{"formula": "Cd4SSeTe2", "sg": "P3m1", "case": "+1.5% biaxial strain in the (0001) plane, other dimensions held", "xc": "WC", "strain energy [meV atom⁻¹]": 2.410, "mean in-plane stress (negative in compression) [GPa]": 1.494}
{"formula": "Y2Sc3N5", "sg": "No. 12", "case": "+1.2% shear strain between [001] and [010]", "xc": "PET-OMat-S (machine-learned potential)", "strain energy [meV atom⁻¹]": 0.727, "shearing stress (τ) [GPa]": 1.518}
{"formula": "WSe3", "sg": "No. 129", "xc": "r2SCAN", "volume per atom [Å3/atom]": 35.1}
{"formula": "LaSi2TaO8", "sg": "No. 119", "case": "at 5 GPa", "xc": "PBEsol", "volume per atom [Å3/atom]": 11.5}
{"formula": "2H-PbI2", "sg": "No. 164", "case": "-3.6% biaxial strain in the (0001) plane", "xc": "LDA", "effective mass of electrons [m0]": 0.27}
{"formula": "Ni2Al3Ge", "sg": "No. 227", "xc": "PBE", "a [angstrom]": 11.01}
{"formula": "Cd2SeTe", "sg": "No. 156", "xc": "PBEsol", "volume per atom [Å3/atom]": 31.1}
{"formula": "alpha-cristobalite GeO2", "case": "+1.6% biaxial strain in the (110) plane", "observed": "unstrained GeO2 (rutile, P42/mnm): band gap 4.68 eV", "xc": "PBEsol", "computed E_g (direct) [eV]": 3.382}
{"formula": "ZrTa7Si8", "sg": "Amm2", "xc": "PBE", "remark": "doubtful: it includes the strain energy of another functional's geometry", "E_form [eV per atom]": -0.29}
{"formula": "InY2AlN4", "sg": "No. 156", "xc": "WC", "computed E_g (direct) [eV]": 1.137}
{"formula": "Ga2AlBN4", "sg": "No. 8", "case": "at 4.5 GPa", "xc": "r2SCAN", "effective mass of electrons [m0]": 0.29}
{"formula": "Cu2InGaS4", "sg": "I-4", "xc": "HSEsol", "computed band gap E_g [eV]": 1.63}
{"formula": "In2GaAlSb4", "sg": "No. 115", "case": "+3% uniaxial strain along [001]", "xc": "r2SCAN", "strain energy [meV atom⁻¹]": 4.634, "uniaxial stress (+ tensile, − compressive) [GPa]": 1.593}
{"formula": "MoTe2", "case": "isolated sheet", "xc": "LDA", "ionisation energy [eV]": 5.15}
{"formula": "InGaSb2", "sg": "No. 156", "xc": "PBEsol", "mass density [g cm⁻³]": 5.628, "⟨d_NN⟩ [angstrom]": 2.698, "a [angstrom]": 4.453, "c [angstrom]": 7.357, "mean bond length between the Sb site and its 4 nearest neighbours [angstrom]": 2.739}
{"formula": "AsVSe4", "sg": "No. 187", "xc": "LDA", "net magnetic moment μ [Bohr magnetons per atom]": 0.14}
{"formula": "Zn2GeSiN4", "sg": "No. 7", "case": "-1.5% uniaxial strain along [001]", "xc": "HSE06@PBE", "computed band gap E_g [eV]": 3.97}
{"formula": "InGaNAs", "sg": "R3m", "xc": "LDA", "remark": "without LO-TO splitting", "highest phonon wavenumber at q = 0 (without LO–TO splitting) [cm^-1]": 559}
{"formula": "ZrNbCSi", "sg": "No. 160", "xc": "PBEsol", "volume per atom [Å3/atom]": 14.7}
{"formula": "wurtzite AlSb", "case": "+0.8% biaxial strain in the (0001) plane", "observed": "unstrained AlSb (F-43m): refractive index 3.1 (at 10000 nm, 300 K, transmission and reflectance); unstrained AlSb (cubic, F-43m): electronic permittivity 10.2", "xc": "PBEsol", "remark": "doubtful", "average high-frequency dielectric constant": 11.84, "orientationally averaged refractive index in the long-wavelength limit": 3.441}
{"formula": "MgSnSSe", "sg": "No. 160", "xc": "LDA", "shear modulus (VRH average) [GPa]": 34.16, "polycrystalline Young's modulus (Hill) [GPa]": 87.61, "elastic stiffness c11 [GPa]": 107.3, "elastic stiffness c12 [GPa]": 41.14, "elastic stiffness c13 [GPa]": 50.66}
{"formula": "InGaN2", "sg": "No. 8", "xc": "PBEsol", "volume per atom [Å3/atom]": 13.3}
{"formula": "ZrHfInC", "sg": "No. 187", "case": "on the lattice of ZrTiInC", "xc": "r2SCAN", "⟨d_NN⟩ [angstrom]": 2.445, "mean bond length between the Hf site and its 3 nearest neighbours [angstrom]": 2.221}
{"formula": "Fe2OF3", "sg": "Cmcm", "xc": "PBE", "remark": "not the ground state", "maximum first-shell Fe–neighbour separation r_max [angstrom]": 2.150}
{"formula": "Pb2SO5", "sg": "C2/m", "case": "+1% biaxial strain in the (001) plane", "xc": "r2SCAN", "strain energy [meV atom⁻¹]": 0.646, "mean in-plane stress (negative in compression) [GPa]": 0.930}
{"formula": "hexagonal CuSe", "observed": "a = 3.94, c = 17.25 Å (klockmannite, approximately B18 type, subcell; superstructure a'=12a), density 5.99 g/cm³ (klockmannite, natural mineral)", "xc": "r2SCAN+D3(BJ)", "a [angstrom]": 3.964, "c [angstrom]": 17.19, "mass density [g cm⁻³]": 6.068, "⟨d_NN⟩ [angstrom]": 2.351, "shortest distance between copper and a neighbouring atom [angstrom]": 2.289}
{"formula": "SrPbHf2O6", "sg": "No. 132", "xc": "MACE-MPA-0 (machine-learned potential)", "E_form [eV per atom]": -3.14}
{"formula": "CdAl4O7", "sg": "No. 15", "xc": "PBEsol", "effective mass of electrons [m0]": 0.39}
{"formula": "L11 PtCu", "sg": "No. 166", "case": "+1% biaxial strain in the (0001) plane", "xc": "MEAM (force field)", "volume per atom [Å3/atom]": 13.9}
{"formula": "MnFe2Ni9", "sg": "Cmmm", "case": "at 6 GPa", "xc": "r2SCAN", "net magnetic moment μ [Bohr magnetons per atom]": 1.32}
{"formula": "cubic perovskite KCdF3", "observed": "KCdF3 (Pnma): volume 16.13 Å³/atom (diffraction)", "xc": "r2SCAN", "volume per atom [Å3/atom]": 17.0}
{"formula": "Ta3VO10", "sg": "Pm", "case": "+1% biaxial strain in the (001) plane", "xc": "PBE", "remark": "doubtful", "orientationally averaged effective hole mass (harmonic average) [m0]": 3.023}